First-principles data

When trigonal Re2SSeTe2 (P3m1) is calculated with DFT-LDA, the electronic density of states near the Fermi level (within about 0.4 eV) is 0.750 states/eV per atom. When C15 HfNi2 (Fd-3m) is calculated with DFT (PBEsol), the electronic density of states near the Fermi level (within about 0.4 eV) is 0.773 states/eV per atom. We ran WC on hexagonal Ni2Fe (P-6m2) and found that its electronic density of states near the Fermi level (within about 0.4 eV) is 1.167 states/eV per atom, its spin polarization ratio near the Fermi energy is -48.87 % and its largest atomic spin magnetic moment is 2.478 Bohr magnetons. We ran DFT-LDA on trigonal Cu2Au (P-3m1) and found that its electronic density of states near the Fermi level (within about 0.4 eV) is 0.296 states/eV per atom. We ran DFT (PBEsol) on germanium (Ge) and found that its electronic density of states near the Fermi level (within about 0.4 eV) is 0.042 states/eV per atom. We ran r²SCAN+rVV10 on AlAg (P4/mmm) (1 + 1 superlattice) and found that its electronic density of states near the Fermi level (within about 0.4 eV) is 0.336 states/eV per atom, its Drude ħω_p (rms average over x, y and z) is 8.161 eV, its basal-plane Drude plasma energy ħω_p is 8.142 eV, its free-carrier plasma energy in the c direction is 8.200 eV, its orientation-averaged ρλ product is 8.710 10⁻¹⁶ Ω m² and its ρ0λ within the basal plane is 8.631 10⁻¹⁶ Ω m². When TiSeS (P-3m1) (2 + 2 superlattice) is calculated with DFT-LDA (remark: doubtful), the electronic density of states near the Fermi level (within about 0.4 eV) is 0.301 states/eV per atom. We ran DFT (PBE) on rhombohedral NiCoSi2Ge2 (R3m) (SL with (m, n) = (4, 4)) and found that its electronic density of states near the Fermi level (within about 0.4 eV) is 0.273 states/eV per atom. When stannite Cu2MnSnS4 (I-42m) is calculated with RPBE, the electronic density of states near the Fermi level (within about 0.4 eV) is 0.152 states/eV per atom, the spin polarization ratio near the Fermi energy is 12.11 % and the largest atomic spin magnetic moment is 4.051 Bohr magnetons. When Cu2MnSnS4 (I-42m) is measured, the ordered moment is 4.28 μB (single crystal, for Mn, 2 K, single-crystal neutron diffraction). When Cd2MgN2 (I4/mmm) is calculated with TPSS, the electronic density of states near the Fermi level (within about 0.4 eV) is 0.242 states/eV per atom. When trigonal ReTiS2TeSe (P3m1) (SL with (m, n) = (1, 1)) is calculated with rev-vdW-DF2, the electronic density of states near the Fermi level (within about 0.4 eV) is 0.773 states/eV per atom. We ran DFT-LDA on TiMoN2 (P-6m2) and found that its electronic density of states near the Fermi level (within about 0.4 eV) is 0.499 states/eV per atom. When ThAg2 (P6/mmm) is calculated with DFT (r2SCAN), the electronic density of states near the Fermi level (within about 0.4 eV) is 0.632 states/eV per atom, the shear modulus (VRH average) is 36.99 GPa, the Young's modulus E in the Hill approximation is 97.58 GPa, the second-order elastic constant C11 is 160.6 GPa, the second-order elastic constant C12 is 74.94 GPa and the second-order elastic constant C13 is 59.70 GPa. When orthorhombic NiPdGe2 (Pmn2_1) is calculated with SCAN, the electronic density of states near the Fermi level (within about 0.4 eV) is 0.305 states/eV per atom. When Mn2FePdNi4 (P-4m2) (1 + 1 superlattice) is calculated with DFT (PBEsol), the electronic density of states near the Fermi level (within about 0.4 eV) is 1.158 states/eV per atom, the spin polarization ratio near the Fermi energy is -11.25 % and the largest atomic spin magnetic moment is 3.186 Bohr magnetons. We ran DFT-LDA on trigonal MoCrN2 (P-3m1) (remark: doubtful) and found that its electronic density of states near the Fermi level (within about 0.4 eV) is 0.682 states/eV per atom. We ran PW91 on CuNiMnIn (P4/nmm) (1 + 1 superlattice) and found that its electronic density of states near the Fermi level (within about 0.4 eV) is 0.561 states/eV per atom, its spin polarization ratio near the Fermi energy is -28.99 % and its largest atomic spin magnetic moment is 3.469 Bohr magnetons. When PdPtGeSi (Pm) (1 + 1 superlattice) is calculated with DFT (PBEsol), the electronic density of states near the Fermi level (within about 0.4 eV) is 0.281 states/eV per atom. When TiNbCrN3 (P-3m1) is calculated with DFT (PBEsol), the electronic density of states near the Fermi level (within about 0.4 eV) is 0.475 states/eV per atom, the spin polarization ratio near the Fermi energy is 18.28 % and the largest atomic spin magnetic moment is 2.177 Bohr magnetons. We ran WC on tetragonal AlGaNi2 (P4/mmm) and found that its electronic density of states near the Fermi level (within about 0.4 eV) is 0.449 states/eV per atom. We ran DFT (PBEsol) on monoclinic PdNiCo2Si3Ge (Pm) (SL with (m, n) = (1, 1)) and found that its electronic density of states near the Fermi level (within about 0.4 eV) is 0.392 states/eV per atom. When PtPdTe2Se2 (Pm) is calculated with DFT (PBEsol), the electronic density of states near the Fermi level (within about 0.4 eV) is 0.392 states/eV per atom. When Ti2CoRuPt2Cu2 (Pmmm) (2 + 2 superlattice) is calculated with DFT (PBEsol) (remark: doubtful), the electronic density of states near the Fermi level (within about 0.4 eV) is 0.484 states/eV per atom. We ran DFT (PBE) on AgPd (P3m1) (4 + 4 superlattice) (remark: doubtful) and found that its electronic density of states near the Fermi level (within about 0.4 eV) is 0.885 states/eV per atom.